Computed values

MACE-MPA-0 (machine-learned potential) predicts that AuGa [P21/m] has a volume of 18.4 Å³ per atom. In the lab, AuGa (Pnma) shows a volume of 17.14 Å³/atom (diffraction). DFT (PBEsol) gives ordered Mo0.5W0.5O3 [P4mm] (-0.8% uniaxial strain along [110]) a volume of 13.9 Å³ per atom. SevenNet-l3i5 (machine-learned potential) predicts that Ba4Zr3Se10 [I4/mmm] has a volume of 30.6 Å³ per atom. rVV10 gives C4H10N4S2 [P-1] (at 4 GPa) a volume of 8.4 Å³ per atom. DFT (PBEsol) gives CaPt4In2Sn [R-3m] a volume of 18.3 Å³ per atom. DFT (PBEsol) predicts that SnGa4S7 [Pc] (-1% biaxial strain in the (001) plane) has a volume of 22.7 Å³ per atom. In the lab, unstrained SnGa4S7 (Pc) shows a volume of 22.91 Å³/atom (293 K, diffraction). r²SCAN+D3(BJ) gives CH3N3O2Se [P-1] (at 8 GPa) a volume of 9.2 Å³ per atom. SevenNet-l3i5 (machine-learned potential) predicts that FeZn [P4/mmm] has a volume of 12.8 Å³ per atom. r2SCAN meta-GGA gives Co3Pd2Ni [Imma] a volume of 12.4 Å³ per atom. r2SCAN meta-GGA gives La2ScInN [P4/mmm] a volume of 24.3 Å³ per atom. DFT-LDA predicts that C24H14N2O2Te2 [P21/c] has a volume of 10.1 Å³ per atom. HISS predicts that Ti2CoNiSi2 [R3m] has a volume of 14.2 Å³ per atom. DFT (PBEsol) predicts that Ga5N3As2 [C2] has a volume of 15.1 Å³ per atom. r2SCAN meta-GGA gives LiMnAu2 [Fm-3m] (spins parallel) a volume of 16.0 Å³ per atom. PET-OMat-S (machine-learned potential) predicts that BaYSi4 [P6/mmm] has a volume of 22.2 Å³ per atom. PET-OMat-S (machine-learned potential) predicts that Pd3Co2 [Cmmm] has a volume of 13.8 Å³ per atom. DFT (PBEsol) predicts that CoFe2Ni5 [Cmmm] has a volume of 10.6 Å³ per atom. r²SCAN+D3(BJ) predicts that VN2S6 [R3] has a volume of 17.1 Å³ per atom. r2SCAN meta-GGA predicts that CePtSi [I41md] (at 1.5 GPa) has a volume of 20.5 Å³ per atom. DFT (PBEsol) predicts that BaAlGeH [P3m1] (+1.5% uniaxial strain along [0001]) has a volume of 20.9 Å³ per atom. In experiments on unstrained BaAlGeH (P3m1), the volume is 21.32 Å³/atom (300 K, diffraction). DFT (PBEsol) predicts that WC-type RuB (at 1.5 GPa) has a volume of 9.9 Å³ per atom. HSE06 hybrid DFT gives Sr2Mg2ZnIn3Si4 [Cm] a volume of 22.9 Å³ per atom. DFT (PBEsol) predicts that Hf2Mn3Ga [R-3m] (at 5 GPa) has a volume of 13.8 Å³ per atom. DFT (PBEsol) gives Zn2Ni12CuAg [Cmmm] (-0.75% biaxial strain in the (001) plane) a volume of 11.0 Å³ per atom. MACE-MPA-0 (machine-learned potential) predicts that Ni5Ag2Sb [I4/mmm] has a volume of 13.6 Å³ per atom. rVV10 predicts that 4H-GaSe has a volume of 25.7 Å³ per atom. As measured, it has a volume of 24.41 Å³/atom (diffraction). r²SCAN+SOC predicts that Nb7Ru [I4/mmm] has a volume of 17.3 Å³ per atom. SevenNet-l3i5 (machine-learned potential) predicts that Ni4Co2AuIn3 [Pm] has a volume of 15.8 Å³ per atom. HSE06 hybrid DFT gives MgHgSn2Sb4 [I-4] a volume of 34.7 Å³ per atom. HSE06 hybrid DFT predicts that EuPtAl2 [R-3m] has a volume of 22.3 Å³ per atom. r2SCAN meta-GGA predicts that FeBi2F8 [C2/m] (+1% biaxial strain in the (001) plane) has a volume of 14.7 Å³ per atom. PET-OMat-S (machine-learned potential) gives La5Cd2Sn [I4/mcm] (-1.2% biaxial strain in the (001) plane) a volume of 32.2 Å³ per atom.